Calculated properties

With r²SCAN, we obtain for NdScSi (I4/mmm) a net magnetization of 1.38 μ_B/atom. With SCAN, we obtain for Cs2MoBr6 (Fm-3m) a net magnetization of 0.22 μ_B/atom. With MS-PBEl, we obtain for V3In (Pm-3n) a net magnetization of 0.46 μ_B/atom. With DD-RSH-CAM, we obtain for LiNiBr4 (I-4) a net magnetization of 0.00 μ_B/atom. With DFT-LDA, we obtain for InMnVBr6 (P312) a net magnetization of 0.78 μ_B/atom. With AM05, we obtain for MnPtF6 (R-3) (uniaxial strain ε = +2% along [11-20]) a net magnetization of 0.00 μ_B/atom. Calculations on D022 VPd3 (I4/mmm) (+4.5% shear strain between [100] and [001]) with HSE (remark: doubtful: the cell isn't fully relaxed) yield a net magnetization of 0.51 μ_B/atom. With r²SCAN, we obtain for MnFe2Sn (Fm-3m) (remark: not the ground state) a net magnetization of 2.00 μ_B/atom. When MnFe2Sn (P63/mmc) is measured, the saturation moment per atom is 1.468 μB (polycrystal, 10 K). Calculations on MnSnF6 (Fm-3m) with TPSS (remark: not the ground state) yield a net magnetization of 0.62 μ_B/atom. Calculations on Ti3Mg2 (R-3m) with PBEsol+SOC yield a net magnetization of 0.43 μ_B/atom. Calculations on TiAu3 (R-3m) with optB88-vdW yield a net magnetization of 0.47 μ_B/atom. With DFT-LDA, we obtain for Ta2CrMn2Fe (C2/m) a net magnetization of 0.41 μ_B/atom. Calculations on TiCo2Ge (Fm-3m) ((110) biaxial strain, ε∥ = +2%, ε⊥ = 0) with mTASK (remark: doubtful) yield a net magnetization of 0.50 μ_B/atom. In experiments on unstrained TiCo2Ge (L2_1 Heusler, Fm-3m), the saturation moment per atom is 0.485 μB (5 K, SQUID magnetometry). Calculations on MoTeS4 (P2/m) ((100) biaxial strain, ε∥ = +3%, ε⊥ = 0) with rVV10 (remark: doubtful: it relaxed to a cell whose proportions differ from the given one's by over 8%) yield a net magnetization of 0.09 μ_B/atom. Calculations on MnIr3 (P4/mmm) with MS1 (remark: not the ground state) yield a net magnetization of 0.00 μ_B/atom. With r²SCAN, we obtain for MnCo2Ge (Fm-3m) (+0.8% uniaxial strain along [111]) a net magnetization of 1.26 μ_B/atom. In the lab, unstrained MnCo2Ge (Fm-3m) shows a saturation moment per atom of 1.245 μB (5 K, SQUID magnetometry).